epsilon-NbN in P6₃/mmc / revPBE / electronic density of states near the Fermi level (within about 0.2 eV) 0.642 states/eV per atom
orthorhombic Al₄Cu₂W₃ in C222 / EAM (force field) (remark: without LO-TO splitting) / highest Γ-point phonon frequency 316 cm⁻¹
tetragonal MnZnCaO₄ in I4mm / SevenNet-l3i5 (machine-learned potential) / maximum zone-centre vibrational frequency of the computational cell 764.0 cm⁻¹
rock-salt NaCl in Fm-3m / PET-OMat-S (machine-learned potential) / average volume per atom 23.1 Å3/atom; vs experiment: volume = 22.42 Å³/atom (295 K, diffraction)
In₆Se₅S, ultrathin sheet, -2.4% biaxial strain in its plane / DFT (LDA) / IP 6.35 eV
rhombohedral Fe₆LiGe₄ in R3̄m / DFT-PBEsol / average volume per atom 12.4 Å3/atom; vs experiment: volume = 13.13 Å³/atom (diffraction)
tetragonal GeSc₂Te₄ in I4̄m2 / PET-OMat-S (machine-learned potential) (remark: without LO-TO splitting) / highest Γ-point phonon frequency 217 cm⁻¹
hexagonal HfSiO₄ in P6̄m2 / TPSS / calculated band gap 5.16 eV; vs experiment: HfSiO4 (amorphous): band gap = 6.0 eV